DFT results

trigonal Al3InGa2N6 (P3m1, No. 156) by PET-OMAD-S (machine-learned potential) → V/N 11.6 Å3/atom
hexagonal BeAl (P-6m2, No. 187), at 16 GPa by DFT (LDA) → V/N 10.8 Å3/atom
NbSTe (P-6m2) by r2SCAN+D3(BJ) → V/N 22.7 Å3/atom
hexagonal Th2PdAu3 (P-6m2, No. 187) by DFT-r2SCAN → V/N 22.5 Å3/atom
NbSbI (P3m1) by PBE+D3(BJ) → V/N 25.3 Å3/atom
trigonal nickel digermanide (P-3m1, No. 164) by DFT-PBEsol → V/N 14.7 Å3/atom
hexagonal close-packed metallic silver by DFT-r2SCAN → V/N 17.3 Å3/atom [experimental value: volume 17.81 Å³/atom (diffraction)]
trigonal MgSn2SSe2 (P-3m1, No. 164) by DFT (LDA) → V/N 23.0 Å3/atom
Zr2CN (P4/mmm), +2.4% biaxial strain in the (001) plane by SevenNet-l3i5 (machine-learned potential) → V/N 13.2 Å3/atom
monoclinic TiPt2NiSi4 (Pm, No. 6), +0.8% biaxial strain in the (010) plane by DFT-PBEsol → V/N 14.5 Å3/atom
monoclinic WMo3Se2Te6 (Cm, No. 8), -0.5% uniaxial strain along [010] by rev-vdW-DF2 → V/N 24.2 Å3/atom
orthorhombic TiNb3O8 (Immm, No. 71) by revPBE → V/N 11.8 Å3/atom
cubic ScCo3C (Pm-3m, No. 221) by DFT-PBE → V/N 11.0 Å3/atom
monoclinic Y2GeSiO7 (C2/m, No. 12) by PET-OMAD-S (machine-learned potential) → V/N 13.5 Å3/atom
tetragonal FePd2Ni3 (P4mm, No. 99) by DFT-PBEsol → V/N 12.1 Å3/atom
B2 nickel monoaluminide by DFT-PBEsol → V/N 11.8 Å3/atom [experimental value: volume 11.96 Å³/atom (diffraction)]